First-principles data

Au3InSb2 (I4/mmm), (1 0 0) face, film thickness 5.9 Å | HSE (remark: doubtful: it includes the strain energy of another functional's geometry) | surface energy 0.56 J/m2
Al2CuNi (Fm-3m), (1 1 0) face, film thickness 8.2 Å | GGA-PBEsol | work function 4.75 eV
C3Hf5N3Zr (Amm2) | rMS-RPBEl | average DOS within approximately ±0.4 eV of the Fermi level 0.214 states/eV per atom
As2BaPt2 (I4/mmm) | HSEsol | theoretical band gap E_g 0.00 eV
MnNi6Sn (Fm-3m) | PET-OMat-S (machine-learned potential) | v_t (polycrystal) 2.903 km/s | Debye temperature (elastic) 420.2 K
Ni2Si6Ti (P-3m1) | DFT-LDA | average DOS within approximately ±0.2 eV of the Fermi level 0.411 states/eV per atom
NaCuZrTe3 (Pnma) | HSE | cell length a 14.70 Å | lattice constant b 4.108 Å | cell length c 11.04 Å | crystallographic density D_x 5.585 g/cc | mean NN distance 2.814 Å | smallest interatomic separation 2.625 Å [expt.: a = 14.34, b = 4.06, c = 10.93 Å (single crystal, 113 K, single-crystal X-ray diffraction, on the paper's own axes)]
Ga5InS4Se2 (Cm), 2D form, 2L | TASK (remark: doubtful) | ionization potential 6.29 eV
AlBa2LiS4 (P21/m), (0 0 1) face, film thickness 15.6 Å | optB88-vdW (remark: doubtful: it includes the strain energy of another functional's geometry) | surface energy 0.71 J/m2
MnCl2Br2 (P-1), neutral Mn vacancy, 30-atom cell | CAM-B3LYP | theoretical widest DOS gap near the Fermi level E_F 3.861 eV | theoretical energy gap between occupied and unoccupied states 3.861 eV | total magnetization of the cell 15 μ_B | maximum atom-resolved spin moment 3.466 μ_B
CoPS (cobalt phosphosulfide) (Pca21), (1 0 0) face, film thickness 10.7 Å | r²SCAN | surface energy 1.35 J/m2
N4Nb2WZr (P3m1) | optPBE-vdW (remark: doubtful: it includes the strain energy of another functional's geometry) | formation enthalpy -1.08 eV per atom
CaRh2GaGe (I4mm), (100) surface, 4.2 Å film | r²SCAN+SOC | work function 4.12 eV
CoFeNi3 (P3m1) | HSE | average DOS within approximately ±0.4 eV of the Fermi level 0.459 states/eV per atom | spin polarisation in the vicinity of the Fermi level -55.56 % | maximum atom-resolved spin moment 3.117 μ_B
Ga6SeTe5 (Cm), 2D form, 1-layer | DFT-LDA (remark: doubtful) | ionization potential 5.26 eV
AuCaSr2 (Pnma) | HSE (remark: doubtful: it includes the strain energy of another functional's geometry) | formation enthalpy -0.41 eV per atom
RaCoO6At (P312) | DFT-LDA | theoretical E_g^dir 0.856 eV
AuIn2Pd8 (Immm), (0 0 1) face, film thickness 12.0 Å | r²SCAN+SOC | work function 4.76 eV
As2B5N3 (Cm) | HSE | theoretical widest DOS gap near the Fermi level E_F 0.762 eV | theoretical energy gap between occupied and unoccupied states 0.762 eV
CaO5V2 (Pmmn), Cr incorporated on the vanadium sublattice (Cr_V), substituted fraction x = 1/8 | HSE (remark: not the ground state; doubtful) | theoretical widest DOS gap near the Fermi level E_F 2.183 eV
D022 vanadium trialuminide, Hf incorporated on the Al sublattice (Hf_Al) (site 2 of 2), substituted fraction x = 1/27 | MS1 (remark: doubtful: it includes the strain energy of another functional's geometry) | substitution energy 1.28 eV
Pt7Cu5 (C2), Au substituting for Pt (site 3 of 5), 1 in 21 | r²SCAN | substitution energy 0.28 eV
Sc6IrRh3Cu2 (Cm) | SOGGA | average DOS within approximately ±0.4 eV of the Fermi level 0.589 states/eV per atom
CsScCdCl6 (P312), (11-20) surface, 13.3 Å film | MS-PBEl (remark: doubtful: it includes the strain energy of another functional's geometry) | surface energy 0.11 J/m2
InGa7P5As3 (Pm), N substituting for P (site 1 of 5), 1 in 10 | r²SCAN+SOC (remark: doubtful: it includes the strain energy of another functional's geometry) | substitution energy 1.64 eV
MoNbW4 (P3m1), (11-20) face, film thickness 6.7 Å | GGA-PBEsol (remark: doubtful) | average DOS within approximately ±0.2 eV of the Fermi level 0.877 states/eV per atom
BaBi2CaHg (Cmc21), (1 1 0) face, film thickness 9.4 Å | GGA-PBEsol | ionization potential 4.03 eV
FePt2 (I4/mmm), (0 0 1) face, film thickness 5.7 Å | r²SCAN | surface energy 1.56 J/m2
AsNbPTa (Pc), Zr incorporated on the Ta sublattice (ZrTa) (site 1 of 2), substituted fraction x = 1/8 | HSE | theoretical energy gap between occupied and unoccupied states 0.000 eV
GeS2 (germanium disulfide) (P42/nmc), Ta incorporated on the Ge sublattice (TaGe), substituted fraction x = 1/8 | HSE06+D3(BJ) (remark: doubtful) | theoretical widest DOS gap near the Fermi level E_F 0.628 eV | total magnetization of the cell 0.500 μ_B | maximum atom-resolved spin moment 0.260 μ_B [expt.: undoped GeS2 (amorphous): optical gap 3.15 eV]
ordered Ga0.125Al0.875Sb (P3m1), Sn incorporated on the Al sublattice (SnAl) (site 3 of 7), substituted fraction x = 1/21 | BEEF-vdW (remark: doubtful) | theoretical widest DOS gap near the Fermi level E_F 0.438 eV
Ga5AlNP5 (Pm) | r²SCAN | cell length a 5.262 Å | lattice constant b 3.753 Å | cell length c 11.31 Å